Computed values

We ran HSE06+D3 on zinc-blende beryllium telluride and found that its calculated Eg is 2.53 eV. When BeTe (F-43m) is measured, the band gap is 2.8 eV (indirect).

When iridarsenite (IrAs2) (space group P21/c) (on the r2SCAN structure) is calculated with B3LYP, the calculated Eg is 1.67 eV. In experiments on IrAs2 (P21/c), the optical gap is 1.0 eV (arsenopyrite type, powder, 298 K, approximate value, diffuse reflectance).

We ran an optimally tuned hybrid with spin-orbit coupling on rhombohedral gallium(III) fluoride (geometry optimized with r2SCAN) and found that its calculated Eg is 10.88 eV. When it is measured, the band gap is 9.8 eV.

We ran an optimally tuned hybrid with spin-orbit coupling on weissbergite (TlSbS2) (space group P-1) (on the r2SCAN+rVV10 structure) and found that its calculated Eg is 1.90 eV. In the lab, it shows a band gap of 1.42 eV (thermal gap, conductivity vs temperature).

When CdSb-type zinc monoarsenide (geometry optimized with r2SCAN) is calculated with HSE06, the calculated Eg is 0.90 eV. As measured, ZnAs (Pbca) has a band gap of 0.9 eV (diffuse reflectance).

We ran evGW0 on zinc-blende BP (space group F-43m) (on the r2SCAN structure) and found that its calculated Eg is 2.22 eV. In experiments on it, the band gap is 2.0 eV (adamantine, 300 K).

We ran BEEF-vdW on Cl7 Nb3 Se5 (space group P21/m, monoclinic) and found that its calculated Eg is 1.09 eV. Experimentally, it has a band gap of 1.49 eV (monoclinic, 300 K).

When EuMg2Sb2 (space group P-3m1) is calculated with PBE0, the calculated Eg is 1.78 eV.